Task: estimate the HSEsol result for the (112̄0) surface plane of rhombohedral strontium hexafluorogermanate in R3̄m, #166 (3.6 Å thick).
Answer: ionization potential 10.7 eV

Task: estimate the MACE-MPA-0 (machine-learned potential) result for the (010) surface plane of orthorhombic Cu1 Sr2 in Pnma, #62 (8.6 Å thick).
Answer: surface energy 0.4 J/m²

Task: estimate the MS-B86bl result for Ca4PdN2 in Cmcm (remark: doubtful: it includes the strain energy of another functional's geometry).
Answer: energy of formation -0.5 eV per atom

Task: estimate the hybrid DFT (HSE06) result for the (001) surface plane of tetragonal La1 Zr8 in I4/mmm, #139 (6.8 Å thick).
Answer: computed band gap 0.0 eV

Task: estimate the DFT (PBEsol) result for orthorhombic Nb1 Ta2 W5 in Pmm2, #25.
Answer: density of states within about 0.4 eV of the Fermi level 0.789 states/eV per atom

Q: What does DFT (PBEsol) give for H substituting for C (4-fold site) in Al8C3N4 in R-3m (1 in 9)?
A: The density of states within about 0.4 eV of the Fermi level is 0.046 states/eV per atom.

Task: estimate the DFT (r2SCAN) result for tetragonal Bi2 S1 Sc2 Sr2 in I4/mmm, #139.
Answer: density of states within about 0.4 eV of the Fermi level 0.937 states/eV per atom

Q: What does hybrid DFT (HSE06) give for the (10-10) surface of TaRuCo in P63/mmc (3.6 Å film)?
A: The computed band gap is 0.0 eV.

Q: What does PET-OMat-S (machine-learned potential) give for CaYPt4In2 in P-6m2?
A: The lowest optical phonon at the zone centre (negative if imaginary) is 47.24 cm⁻¹.

Task: estimate the DFT (r2SCAN) result for the neutral cobalt vacancy (VCo) in orthorhombic Co1 Nb1 Ni1 Ru1 in Pmmm, #47 (supercell of 32 atoms).
Answer: density of states within about 0.4 eV of the Fermi level 0.665 states/eV per atom, spin polarisation near the Fermi level -26.67 %, net spin moment of the cell 9.864 μB and largest spin moment on one atom 1.446 μB

Q: What does r2SCAN+SOC give for the (101) surface plane of tetragonal Au4 Ca1 Pd2 in I4/mmm, #139 (8.4 Å thick) (remark: doubtful: it includes the strain energy of another functional's geometry)?
A: The surface energy is 1.2 J/m².

Q: What does PBEsol+DMFT give for tetragonal Al1 Cr2 Mn3 in P4/mmm, #123?
A: The largest lasting moment of a d shell in the paramagnet is 0.421 μB, the largest instantaneous moment of a d shell is 1.982 μB and the mass enhancement of the quasiparticles is 1.380.

Task: estimate the hybrid DFT (HSE06) result for rhombohedral calcium zirconium trioxide in R3c, #161.
Answer: computed band gap 6.1 eV

Q: What does DFT-LDA give for a neutral Se vacancy (site 8 of 8) in In3Ga5Se8 in P3m1 (64-atom cell, from the pure elements) (remark: doubtful: it includes the strain energy of another functional's geometry)?
A: The defect formation energy is 2.1 eV.

Q: What does PBEsol+SOC give for EuSeS in Cm?
A: The density of states within about 0.4 eV of the Fermi level is 1.500 states/eV per atom, the largest spin moment on one atom is 6.225 μB and the largest orbital moment on one atom, in size is 0.642 μB.

Task: estimate the BEEF-vdW result for orthorhombic Bi4 Hf1 Zr3 in Pmmn, #59.
Answer: density of states within about 0.4 eV of the Fermi level 0.610 states/eV per atom

Task: estimate the DFT (PBEsol) result for the (100) surface plane of monoclinic Au1 Ni1 Sn6 in C2/m, #12 (9.4 Å thick).
Answer: surface energy 0.6 J/m²

Q: What does AM05 give for a neutral Ti-on-Zn antisite in Ti4ZnN2 in Cmcm (42-atom cell, from the pure elements) (remark: doubtful: it includes the strain energy of another functional's geometry)?
A: The defect formation energy is 1.9 eV.

Q: What does optB88-vdW give for a (101̄0) surface slab of Al3 Co1 Ni2 Zr3 (thickness ≈ 12 Å, indices referred to the ordered cell, Fe substituted for the outermost Ni)?
A: The work function is 3.4 eV.

Q: What does DFT (r2SCAN) give for tetragonal Ge1 Ta1 Ti1 in I4/mmm, #139?
A: The density of states within about 0.2 eV of the Fermi level is 0.519 states/eV per atom.

Q: What does SevenNet-l3i5 (machine-learned potential) give for Sc4AuGa3 in P4/mmm?
A: The elastic constant C44 is 26.48 GPa, the Poisson's ratio (Hill average) is 0.423, the longitudinal speed of sound in a polycrystal is 3.932 km/s, the transverse speed of sound in a polycrystal is 1.435 km/s and the elastic Debye temperature is 180.9 K.

Task: estimate the PBEsol+DMFT result for neutral antisite manganese on the copper sublattice (MnCu) in tetragonal Cu1 Mn1 Zn6 in P4/mmm, #123 (supercell of 32 atoms).
Answer: largest lasting moment of a d shell in the paramagnet 2.870 μB and largest instantaneous moment of a d shell 3.111 μB

Task: estimate the GW (G0W0 from r2SCAN) result for Sb substituting for Bi in K2InBiBr6 in R3 (1 in 4).
Answer: computed widest gap near the Fermi level 2.930 eV and computed gap between filled and empty levels 2.930 eV

Task: estimate the r2SCAN+D4 result for the (110) surface of MgZnS2 in I-42d (5.9 Å film).
Answer: surface energy 0.7 J/m²

Q: What does DFT (r2SCAN) give for epsilon1-Cu3Ge in Pmmn?
A: The lattice constant a is 4.177 Å, the lattice constant b is 5.243 Å, the lattice constant c is 4.522 Å, the density is 8.830 g/cm³, the mean distance to the nearest neighbour is 2.569 Å and the shortest distance between two atoms is 2.561 Å.
In experiments on it, a = 4.2 Å (on the paper's own axes).

Task: estimate the HSEsol result for monoclinic C2 N2 Ni1 S2 in C2/m, #12.
Answer: largest spin moment on one atom 1.547 μB
In the lab, it shows an ordered moment of 1.75 μB (for Ni, at 1.5 K, by neutron diffraction, on a powder).

Q: What does SevenNet-l3i5 (machine-learned potential) give for tetragonal Nb2 Ta5 in I4/mmm, #139 (remark: without LO-TO splitting)?
A: The top optical phonon is 180 cm⁻¹.

Task: estimate the DFT (r2SCAN) result for arsenic replacing mercury (AsHg) in stannite-type Cu₂HgGeS₄ (sublattice concentration 1/4) (remark: doubtful).
Answer: net spin moment of the cell 0.185 μB and largest spin moment on one atom 0.065 μB

Q: What does DFT (PBEsol) give for triclinic As2 S1 Se3 Sr1 in P1, #1?
A: The bulk modulus is 22 GPa.

Task: estimate the DFT (PBEsol) result for La3Ag2Al4 in C2/m.
Answer: energy of formation -0.4 eV per atom

Q: What does hybrid DFT (HSE06) give for Ag2TcBr6 in R-3?
A: The computed band gap is 0.0 eV.

Task: estimate the HISS result for the (112̄0) surface plane of hexagonal perovskite rubidium cobalt trichloride in P6₃/mmc, #194 (6.9 Å thick).
Answer: net moment 0.6 μB per atom